- Th$_{3}$AsN$_{3}$ (R$\bar{3}$): DFT-r2SCAN density 8.85 g/cm3, decomposition energy ΔE$_{d}$ (compound minus competing phases) 14 meV atom⁻¹, cohesive energy per atom 6.81 eV per atom
- Li$_{2}$HfO$_{3}$ (lithium hafnium oxide) (C2/c): DFT-r2SCAN self-trapping energy for holes 0.76 eV, separation between the STH level and the top of the valence band 2.34 eV
- LiGaVO$_{4}$ (lithium gallium vanadium oxide) (Imma): DFT-r2SCAN total magnetic moment per atom 0.0 μB per atom
- Mn$_{2}$InN (manganese indium nitride) (R$\bar{3}$m), neutral indium vacancy, In-rich: DFT-r2SCAN ΔE$_{f}$ 0.6 eV
- Cd$_{14}$TiSe$_{16}$ (cadmium titanium selenide) (P$\bar{4}$2$_{1}$m): r2SCAN+rVV10 computed E$_{g}$ 1.1 eV
- Ni(HCO$_{3}$)$_{2}$ (P2$_{1}$/c): r2SCAN+U density 3.00 g/cm3, decomposition energy ΔE$_{d}$ (compound minus competing phases) 14 meV atom⁻¹
- MoSeBr (F$\bar{4}$3m): r2SCAN+rVV10 volume per atom 22 A^3/atom
- CaMg2Te3 (Pnnm): a search for surface states (r2SCAN+rVV10) computed extension of empty surface states into the gap from the conduction band edge 0.07 eV, computed energy by which filled surface states extend into the bandgap 0.34 eV, computed part of the energy gap E$_{g}$ taken up by surface states 0.40 eV
- KH$_{2}$S$_{3}$ (P$\bar{1}$): DFT-HSE06 computed min. direct gap 3.24 eV
- BaPtAl intermetallic (P2$_{1}$3): DFT-r2SCAN bulk elastic modulus 58 GPa
- Li$_{3}$SrAlO$_{4}$ (lithium strontium aluminum oxide) (P$\bar{1}$): an estimate of Ce³⁺'s light (r2SCAN+U ΔSCF and a learned potential's force constants) estimated ΔE$_{Stokes}$(Ce³⁺) 0.23 eV, est. emission FWHM per band (Ce³⁺ doublet, 300 K) 191 meV
- tetragonal Ni$_{12}$P$_{5}$, hydrogen interstitial defect: DFT-r2SCAN Δμ$_{tot}$ of the cell upon incorporation of a single H atom 0.00 Bohr magnetons
- ZnScGaO$_{4}$ (zinc scandium gallium oxide) (P2/m), (001) slab: DFT-r2SCAN surface energy γ 0.4 J m-2
- SrLaAlO$_{4}$ (strontium lanthanum aluminum oxide) (I4mm), oxygen vacancy: r2SCAN, against HSE06's band edges depth of the V_O donor level below the conduction band edge 0.67 eV
- Cs$_{2}$SnTe$_{4}$ (cesium tin telluride) (P$\bar{1}$): r2SCAN+rVV10 bulk elastic modulus 10 GPa
- CsV9Sn7Sb4 (P6/mmm): r2SCAN+rVV10 formation energy from the elements -0.2 eV per atom
- Ti$_{2}$ZnN (titanium zinc nitride) (P$\bar{3}$m1), (0001) slab, slab: large: RPBE adsorption energy of atomic hydrogen at the GGA-RPBE level 0.04 eV
- Li3ScAl2C3 (Imm2): DFT-r2SCAN volume per atom 11 A^3/atom
- Cu$_{5}$GaSi$_{2}$Se$_{8}$(001) (P1): DFT-r2SCAN surface energy γ 0.3 J m-2
- half-Heusler TaIrGe: DFT-r2SCAN computed min. direct gap 1.99 eV
- Li$_{3}$GeS (R$\bar{3}$m): r2SCAN+rVV10 volume per atom 16 A^3/atom
- rhombohedral LaAlO$_{3}$ (R$\bar{3}$c): HSE06, of the electrons alone, at long wavelengths birefringence δ 0.014, refractive index (RI) 2.041 [measured: refractive index 2 (at 1240 nm, spectroscopic ellipsometry)]
- Lu$_{2}$UHfO$_{8}$ (lutetium uranium hafnium oxide) (I$\bar{4}$m2): DFT-HSE06 volume per atom 12 A^3/atom
- CaY$_{4}$Cu$_{4}$Zn intermetallic (P4/m), (100) slab: DFT-r2SCAN surface energy γ 1.1 J m-2
- Hf11Ti35VSi (Pm): DFT-r2SCAN density 7.03 g/cm3, cohesive energy per atom 5.06 eV per atom, density of states at the Fermi level 0.857 per eV per atom
- MgHfZr$_{4}$N$_{6}$ (magnesium hafnium zirconium nitride) (P$\bar{3}$m1): DFT-r2SCAN total magnetic moment per atom 0.0 μB per atom
- Mn$_{3}$Si (manganese silicide) (I4mm): DFT-r2SCAN density 6.36 g/cm3, cohesive energy per atom 3.81 eV per atom, density of states at the Fermi level 0.609 per eV per atom [measured: Mn3Si (Fm-3m): density 6.72 g/cm³]
- LaPd6ThS8 (Pm-3): DFT-PBEsol formation energy from the elements -1.0 eV per atom
- Zn$_{4}$TiW$_{3}$O$_{12}$ (zinc titanium tungsten oxide) (Cm): DFT-r2SCAN high-frequency dielectric constant ε$_{∞}$ (r2SCAN) 5.41
- GdCuO$_{3}$ (gadolinium copper oxide) (R$\bar{3}$c): r2SCAN+U+rVV10 highest magnetic moment on any atom 6.86 Bohr magnetons, magnetization 0.00 T, magnetic energy difference ΔE = E$_{other}$ − E$_{FM}$ (lowest-energy other order) -114 meV per magnetic atom
- CdIn$_{2}$GeP$_{4}$(120) (Pmn2$_{1}$): r2SCAN+rVV10 surface energy γ 0.8 J m-2
- MgZn$_{4}$Te$_{5}$ (magnesium zinc telluride) (I$\bar{4}$): DFT-r2SCAN high-frequency dielectric constant ε$_{∞}$ (r2SCAN) 7.13